DFT results

Compound  Space group  System  experiment  Functional  Remark  Result
Fe2Al3  I4/mmm, #139  -  -  MACE-MPA-0 (machine-learned potential)  -  compression modulus 149 GPa
sodium hydrogen selenide (NaHSe)  P2_1/m, #11  +1.5% shear, axes [001] and [010]  -  HISS  -  electron effective mass 0.29 m_0
SrPd2In  P6_3/mmc, #194  -  -  r²SCAN  -  calculated energy gap 0.0 eV
MoNi3  Pm-3n, #223  -  -  GAM  -  wavenumber of the lowest-lying optical phonon at the Brillouin zone centre (negative if imaginary) 121.1 1/cm
SrCu4P3  P4/mmm, #123  -  -  PBEsol  -  volume 15 Å^3/atom
Ti5Co6Cu  Immm, #71  -1.5% uniaxial deformation along [001]  -  r²SCAN  -  density of states within about 0.4 eV of the Fermi energy 0.794 states/eV per atom; strain energy Es 0.947 meV per atom; longitudinal stress in uniaxial tension (+) or compression (−) -2.094 GPa
Ti3VCrN5  R3m, #160  -1% (0001) biaxial strain  -  r²SCAN  doubtful  volume 9 Å^3/atom
MgRh6Ni  C2/m, #12  -  -  OFR2  doubtful: the average over energy may be far from the value at the Fermi level itself, and can even change the other way  density of states within about 0.2 eV of the Fermi energy 1.118 states/eV per atom
Hf4O4TeS3  I4mm, #107  -  -  LDA  doubtful: it includes the strain energy of another functional's geometry  ΔHf -2.7 eV/atom
Mn4Pd4Pt5  I4/m, #87  -  -  PBEsol+DMFT  -  largest long-lived d-shell local moment in the paramagnetic state 3.924 μ_B; maximum equal-time d-shell moment 4.030 μ_B
Ag2UO4  Cmmm, #65  -  -  HSE06  -  calculated energy gap 2.4 eV
GaGeP  P3m1, #156  -  -  HSE06  -  calculated energy gap 1.5 eV
Au2Pb5  R-3m  at 1.5 GPa  -  EAM (force field)  -  volume 29 Å^3/atom
Hf2Pd3Au4  C2/m, #12  +0.8% uniaxial deformation along [010]  -  HSE06  -  volume 17 Å^3/atom
Ca3SiO  Pnma  -  -  r²SCAN+rVV10  doubtful: it includes the strain energy of another functional's geometry  ΔHf -1.7 eV/atom
perovskite magnesium metagermanate  -  -  MgGeO3 (Pbca): optical gap 5.68 eV (polycrystal, 295 K, diffuse reflectance)  RS-DDH  -  calculated lowest direct bandgap 5.733 eV
Sc2CS  P-4m2, #115  -  -  r²SCAN  -  theoretical density 2.815 g/cm^3; mean nearest-neighbour (NN) spacing 2.268 Å; unit cell dimension a 3.690 Å; c 5.804 Å; average nearest-neighbor distance at the 2-coordinate Sc site 2.177 Å
FePt2Ga  I4/mmm, #139  -  -  PET-OMat-S (machine-learned potential)  -  elastic constant C44 54.00 GPa; Poisson's ratio from the Hill-averaged bulk and shear moduli 0.354; isotropic aggregate VP 3.864 km/s; polycrystalline shear wave velocity 1.839 km/s; elastic-constant Debye temperature TD 252.5 K
IrSi2  Fm-3m, #225  -  -  PBEsol  -  volume 15 Å^3/atom
Ga3PBi2  P4/mmm, #123  lattice fixed to that of In3PBi2  -  LDA  -  density of states within about 0.2 eV of the Fermi energy 0.510 states/eV per atom
nickel oxide (NiO)  P3m1, #156  -  NiO (Fm-3m): volume 9.12 Å³/atom (diffraction)  rigid-ion Morse (force field)  -  volume 12 Å^3/atom
V4AgAuS8  Cm, #8  under 4.5 GPa pressure  -  HLE17  -  density of states within about 0.4 eV of the Fermi energy 0.627 states/eV per atom
TaCu6Al5  Cmmm  -  -  vdW-DF-cx  -  density of states within about 0.4 eV of the Fermi energy 0.387 states/eV per atom
L12-ordered Au3Cu  -  +1% (110) biaxial strain  -  r²SCAN  -  strain energy Es 1.152 meV per atom; average of the two in-plane principal stresses (tension taken as positive) 1.478 GPa